First-principles data

HSE gives BiCu3Gd11KO24 (space group P1) an enthalpy of formation of -2.61 eV atom⁻¹.

r²SCAN predicts that Re3B (rhenium boride) (space group P63/mcm) has an atomic volume of 13.2 A^3/atom. Experiment gives Re3B (Cmcm) a volume of 12.21 Å³/atom (diffraction).

r2SCAN+rVV10 predicts that a neutral nitrogen vacancy defect (v_N) in CaInN (calcium indium nitride) (space group P4/nmm) (N-rich growth conditions) has an E_f of 0.64 eV.

HSE predicts that As5BBe2Si2 (space group I-42d) has a calculated band gap of 1.48 eV.

r²SCAN predicts that KZr5Se6 (potassium zirconium selenide) (space group P-6m2) has an atomic volume of 21.6 A^3/atom.

the study of adsorption in HSE06 (starting from r2SCAN's structures) gives the (010) surface of Zr3Sn (space group Cmcm) a hydrogen adsorption energy calculated with the HSE06 hybrid functional of -0.28 eV.

HSE gives Cs2KLuH6 (cesium potassium lutetium hydride) (space group Fm-3m) a calculated band gap of 4.08 eV.

r2SCAN+rVV10 gives CrV2Te3 (chromium vanadium telluride) (space group P6322) (remark: the magnetic order is undecided) a magnetic moment per atom of 0.17 μ_B/atom.